Bi$_{2}$CoMnO$_{6}$ (P2$_{1}$/c, No. 14) | DFT (r2SCAN) | magnetization M 0.60 μB per atom
NiAs-type IrSn (P6$_{3}$/mmc, No. 194), no spin | DFT (r2SCAN) | bulk modulus K 173 GPa
K$_{11}$Sb$_{4}$ (Pm$\bar{3}$m, No. 221) | DFT (r2SCAN) | formation energy -0.52 eV per atom
GaHfTaO6 (Cc) | DFT (PBE) | magnetization M 0.00 μB per atom
LiCuPaO$_{4}$ (Imma, No. 74) | DFT (r2SCAN) | volume per atom 13.2 A^3/atom
BaGeH$_{3}$ (C2, No. 5) | hybrid DFT (HSE06) | calculated energy band gap 1.88 eV
Rb$_{2}$OsNbO$_{6}$ (P6$_{3}$mc, No. 186), transition: Néel | r2SCAN linear response | θ$_{CW}$ (linear response) -382 K
cubic copper(II) hexafluorozirconate | DFT (r2SCAN) | crystallographic density D$_{x}$ 3.44 g cm⁻³ | energy above the convex hull of competing phases 52 meV/atom | cohesion energy 5.02 eV per atom
double perovskite Cs$_{2}$CuInBr$_{6}$ | hybrid DFT (HSE06) | calculated energy band gap 0.41 eV
Li$_{3}$BiF$_{6}$ (P2$_{1}$/m, No. 11) | hybrid DFT (HSE06) | calculated minimum direct band gap 6.57 eV
CuAlCl$_{4}$ (cuprous aluminum tetrachloride) (P$\bar{4}$2c, No. 112) | r2SCAN+D4 | calculated energy band gap 3.13 eV [measured: optical gap 4.3 eV (powder, diffuse reflectance edge)]
(ClOF3)2(Cl2) (P-1) | diffusion Monte Carlo on cohesion (with LDA's fixed nodes) | DMC cohesive energy 1.51 eV per atom
MnPd$_{2}$F$_{6}$ (P$\bar{3}$1m, No. 162) | hybrid DFT (HSE06) | magnetization M 0.11 μB per atom
CsAgMgSe$_{2}$ (I$\bar{4}$m2, No. 119) | HSEsol | calculated energy band gap 2.31 eV
Rh$_{3}$H$_{8}$ (Cmmm, No. 65) | DFT (r2SCAN) | calculated energy band gap 0.00 eV
CrBO3 (Pnma) | a study of an altermagnet's splitting in HSE06 (with r2SCAN+U's k-mesh correction) (remark: from a coarse k-mesh) | average altermagnetic spin splitting (HSE06) 0.021 eV